Calculated properties

Formula  Space group  System  lab value  Functional  Result
HfZr4C2N3  C2/m  -  -  DFT-PBE  unit-cell parameter a 5.677 angstrom; cell length b 3.278 angstrom; c-axis lattice parameter 13.51 angstrom
CoSi2  -  (111) film, about 12 Å thick  -  DFT-PBE  unit-cell parameter a 3.799 angstrom; average nearest-neighbor distance 2.307 angstrom; vertical distance between the top and bottom atoms 10.58 angstrom
Na2AgIn3S6  C2/m  -  -  DFT-PBEsol  unit-cell parameter a 6.548 angstrom; cell length b 11.33 angstrom; c-axis lattice parameter 6.848 angstrom; density 4.754 g cm⁻³; average nearest-neighbor distance 2.655 angstrom; conventional-cell β 108.2 °
ScIn3  -  slab model of the (111) surface, thickness t ≈ 13 Å  -  DFT-PBEsol  unit-cell parameter a 6.298 angstrom; average nearest-neighbor distance 3.072 angstrom; vertical distance between the top and bottom atoms 10.69 angstrom
Ni  -  In(Ni) center, x_In = 12.5%  -  DFT (LDA)  unit-cell parameter a 3.534 angstrom; ⟨d⟩ from the doped site to its 12 NNs 2.499 angstrom; ΔV/V (per-atom volumes) 9.999 %
In3Al2As4P  P1, no. 1  -  -  DFT-PBEsol  unit-cell parameter a 4.154 angstrom; cell length b 7.182 angstrom; c-axis lattice parameter 9.291 angstrom; density 4.782 g cm⁻³; average nearest-neighbor distance 2.501 angstrom; average distance from P to its 4 nearest neighbors 2.456 angstrom
Li2ZrTeO6  R3, no. 146  Mn(Li) center (site 2 of 2), on 1 of 8 sublattice sites  -  DFT-PBE  unit-cell parameter a 5.273 angstrom; c-axis lattice parameter 14.11 angstrom; ⟨d⟩ from the doped site to its 3 NNs 2.054 angstrom; ΔV/V (per-atom volumes) 2.530 %
SnSi2  Cm, no. 8  -  -  DFT-PBE  unit-cell parameter a 7.182 angstrom; cell length b 12.41 angstrom; c-axis lattice parameter 4.136 angstrom
InGaZnO4  R3m, no. 160  Pb(Ga) center, on 1 of 4 sublattice sites  -  DFT-PBEsol  unit-cell parameter a 3.377 angstrom; c-axis lattice parameter 26.12 angstrom; ⟨d⟩ from the doped site to its 5 NNs 2.167 angstrom; ΔV/V (per-atom volumes) 4.902 %
CuAu-ordered GaP0.5As0.5  P-4m2, no. 115  -  -  DFT-r2SCAN  unit-cell parameter a 3.928 angstrom; c-axis lattice parameter 5.561 angstrom
half-Heusler TiPtSn  -  -  a = 6.16 Å (diffraction)  DFT-r2SCAN  unit-cell parameter a 6.193 angstrom
Cu2ZnSnSe4  I-42m  S substituting for Se, 1 in 16  -  DFT-PBEsol  unit-cell parameter a 5.654 angstrom; c-axis lattice parameter 11.27 angstrom; ⟨d⟩ from the doped site to its 4 NNs 2.341 angstrom; ΔV/V (per-atom volumes) -0.928 %
HfSnSSe3  P3m1, no. 156  As(S) center, on 1 of 4 sublattice sites  -  PBE+D3(BJ)  unit-cell parameter a 3.742 angstrom; c-axis lattice parameter 11.94 angstrom; ⟨d⟩ from the doped site to its 3 NNs 2.697 angstrom; ΔV/V (per-atom volumes) -0.029 %
InAl2As2P  P3m1, no. 156  -  -  DFT-r2SCAN  unit-cell parameter a 4.070 angstrom; c-axis lattice parameter 9.957 angstrom
Ti3Ta3Ru4Cu2  P-3m1  -  -  DFT-r2SCAN  unit-cell parameter a 4.376 angstrom; c-axis lattice parameter 10.80 angstrom
Ga2AlPAs2  I-4m2, no. 119  -  -  DFT-PBEsol  unit-cell parameter a 3.952 angstrom; c-axis lattice parameter 16.80 angstrom